{"formula": "CaBiAsO6", "sg": "P312", "case": "+1% (11-20) biaxial strain, out-of-plane dimension fixed", "xc": "HSE06", "calculated direct band gap [eV]": 3.304}
{"formula": "WC-type TaN", "case": "-1.5% equibiaxial strain in (10-10)", "xc": "r²SCAN", "V/N [Å3/atom]": 10.5, "observed": "unstrained TaN (P-6m2): volume 10.78 Å³/atom (diffraction)"}
{"formula": "LiMg2Hf3Ir6", "sg": "Immm", "xc": "r²SCAN", "ΔH_f [eV per atom]": -0.84}
{"formula": "GaAlBAs3", "sg": "Imm2", "xc": "MN15-L", "hole conductivity effective mass (directional harmonic mean) [m_0]": 0.245}
{"formula": "hexagonal delafossite ScCuO2", "case": "at p = 5 GPa", "xc": "PET-OMat-S+D3(BJ) (machine-learned potential)", "average κ_L at 300 K [W/mK]": 15.80, "basal-plane (⊥ c) lattice thermal conductivity at T = 300 K [W/mK]": 15.69, "lattice contribution to the c-axis thermal conductivity at 300 K [W/mK]": 16.03, "average κ_L at 300 K (isotopically pure) [W/mK]": 16.07}
{"formula": "Ba2Cu3S5", "sg": "Cmmm", "xc": "r²SCAN", "remark": "without LO-TO splitting", "maximum zone-center phonon frequency (no LO-TO splitting) [cm^-1]": 350}
{"formula": "KLiGeF6", "sg": "P312", "xc": "PBEsol+D3(BJ)", "ΔH_f [eV per atom]": -2.81}
{"formula": "ZrTaFe2", "sg": "P4/mmm", "xc": "rSCAN", "remark": "doubtful: it includes the strain energy of another functional's geometry", "ΔH_f [eV per atom]": -0.05}
{"formula": "Rb2TiCl4Br2", "sg": "I4/mmm", "case": "+0.8% equibiaxial strain in (001)", "xc": "SCAN0", "V/N [Å3/atom]": 29.1}
{"formula": "SrMgAu2Sn2", "sg": "P-3m1", "xc": "r²SCAN", "remark": "without LO-TO splitting", "maximum zone-center phonon frequency (no LO-TO splitting) [cm^-1]": 191}
{"formula": "Be2SiCN4", "sg": "I212121", "xc": "PET-MAD-S 1.6 (machine-learned potential)", "V/N [Å3/atom]": 7.5}
{"formula": "LaPdGaSi", "sg": "R3m", "xc": "r²SCAN", "ΔH_f [eV per atom]": -0.85}
{"formula": "YHfPt4Al2", "sg": "P-6m2", "xc": "r²SCAN", "V/N [Å3/atom]": 17.8}
{"formula": "Ag5Al", "sg": "P4/mmm", "case": "+1.5% uniaxial strain along [100]", "xc": "r²SCAN", "cell parameter along the c axis [Å]": 11.79, "ρ [g/cc]": 9.244, "average nearest-neighbor distance [Å]": 2.827, "minimum first-shell distance around Ag [Å]": 2.764, "longest center-to-vertex distance in the Ag coordination polyhedron [Å]": 2.957, "average lateral strain [%]": -0.615}
{"formula": "Ga3PN2", "sg": "Cmc21", "xc": "HSE06", "calculated direct band gap [eV]": 2.902}
{"formula": "GaAl3P2Sb2", "sg": "P-4m2", "case": "-1% axial strain in the [001] direction", "xc": "r2SCAN+D4+SOC", "E(ε) − E(0) [meV per atom]": 0.534, "uniaxial tensile stress (negative in compression) [GPa]": -0.691}
{"formula": "Fr2Ga2P2O", "sg": "C2/m", "case": "constrained to the Fr2Ga2As2O lattice", "xc": "PBEsol", "calculated direct band gap [eV]": 0.799}
{"formula": "CdAlGaSe3Te", "sg": "P1", "xc": "PET-OMat-S (machine-learned potential)", "Hill-averaged shear modulus G_H [GPa]": 17.49, "Hill-averaged Young's modulus [GPa]": 44.01, "maximum zone-centre phonon frequency ω_max of the modelled cell [cm^-1]": 341.3, "ν (Hill average)": 0.258, "aggregate compressional wave velocity V_P [km s⁻¹]": 3.364, "transverse acoustic velocity v_T in polycrystalline form [km s⁻¹]": 1.921}
{"formula": "ZrIr5P", "sg": "P4/mmm", "xc": "PET-MAD-S 1.6 (machine-learned potential)", "Hill-averaged shear modulus G_H [GPa]": 129.3, "Hill-averaged Young's modulus [GPa]": 330.7, "single-crystal elastic constant C11 [GPa]": 401.3, "single-crystal elastic constant C12 [GPa]": 197.6, "single-crystal elastic constant C13 [GPa]": 137.1, "single-crystal elastic constant C33 [GPa]": 495.8}
{"formula": "Sn2SiC", "sg": "P3m1", "case": "under uniaxial strain of +2% in the [0001] direction, other dimensions fixed", "xc": "LDA", "remark": "without LO-TO splitting", "maximum zone-center phonon frequency (no LO-TO splitting) [cm^-1]": 528}
{"formula": "BaPd2Sb", "sg": "R-3m", "xc": "PET-OMAD-S (machine-learned potential)", "V/N [Å3/atom]": 25.0}
{"formula": "Mg2RuInGa2", "sg": "C2/m", "xc": "HSE06", "V/N [Å3/atom]": 18.0}
{"formula": "Mg2ZnAs2", "sg": "P3m1", "case": "-1.5% equibiaxial strain in (0001)", "xc": "PET-MAD-S 1.6 (machine-learned potential)", "average κ_L at 300 K [W/mK]": 1.929, "basal-plane (⊥ c) lattice thermal conductivity at T = 300 K [W/mK]": 2.331, "lattice contribution to the c-axis thermal conductivity at 300 K [W/mK]": 1.125, "average κ_L at 300 K (isotopically pure) [W/mK]": 1.948}
{"formula": "BeZn3Te3S", "sg": "Cm", "xc": "r²SCAN", "calculated bandgap [eV]": 2.07}
{"formula": "Ag4Al3", "sg": "Immm", "case": "+2% biaxial strain in the (001) plane", "xc": "HSE06", "V/N [Å3/atom]": 17.0}
{"formula": "TaNb2V2Mo", "sg": "Cmmm", "xc": "r²SCAN", "lowest optical-branch frequency at the BZ center (negative for an imaginary mode) [cm^-1]": 48.10}
{"formula": "AlPbO3", "sg": "P-31m", "xc": "HSE06", "calculated bandgap [eV]": 1.25}
{"formula": "Al4As3Sb", "sg": "Pmm2", "case": "+0.5% equibiaxial strain in (001)", "xc": "GFN1-xTB (tight binding)", "V/N [Å3/atom]": 22.6}
{"formula": "HfZrPt2Se4Te4", "sg": "C2/m", "xc": "HSE06", "density of states within about 0.4 eV of the Fermi energy [states/eV per atom]": 0.148}
{"formula": "AgAl5", "sg": "C2/m", "xc": "r²SCAN", "density of states within about 0.4 eV of the Fermi energy [states/eV per atom]": 0.357}
{"formula": "Li3SbSe4", "sg": "I-42m", "case": "constrained to the Li3SbS4 lattice", "xc": "r²SCAN", "remark": "without LO-TO splitting", "maximum zone-center phonon frequency (no LO-TO splitting) [cm^-1]": 457}
{"formula": "CaAg2", "sg": "Imma", "xc": "r²SCAN", "V/N [Å3/atom]": 23.0, "observed": "volume 23.05 Å³/atom (diffraction)"}